half-Heusler ZrCoSb was studied in PET-OMat-S (machine-learned potential), where its lowest optical phonon frequency at Γ (imaginary shown as negative) equals 198.8 cm^-1.
Within DFT-r2SCAN, HfMoN2 (P-3m1) (+0.8% biaxial strain in the (10-10) plane) is found to have a calculated VBM–CBM gap of 0.00 eV.
Ru₂B₃ (P6₃/mmc, hexagonal) (biaxially strained by +0.5% in the (0001) plane) was studied in DFT-PBEsol, where its density of electronic states g(E) within roughly 0.2 eV on either side of the Fermi level equals 0.204 states/eV per atom, its energy relative to the unstrained structure equals 0.942 meV atom⁻¹ and its average in-plane stress (tensile positive) equals 3.101 GPa.
A 2D sheet of ZrSe₂ was studied in DFT-HSE06, where its calculated VBM–CBM gap equals 1.06 eV.
Within PET-MAD-S 1.6 (machine-learned potential), AlNi (C2/m, monoclinic) is found to have an atomic volume of 11.9 Å³ per atom. Measurements on AlNi (Pm-3m) find a volume of 11.96 Å³/atom (diffraction).
Within DFT-HSE06, SnSi₂ (P3̄m1, trigonal) is found to have a calculated lowest direct bandgap of 0.546 eV.
Within DFT (LDA), BaSrCa2Sn2 (Pmn21) (+3.6% shear strain between [001] and [100]) is found to have a calculated lowest direct bandgap of 0.316 eV.
Within PET-OMAD-S (machine-learned potential), Ga₃B₃As₂Sb₄ (Cm, monoclinic) is found to have an isotropic shear modulus μ (Hill approximation) of 44.29 GPa and an aggregate Young's modulus Y (VRH) of 111.1 GPa.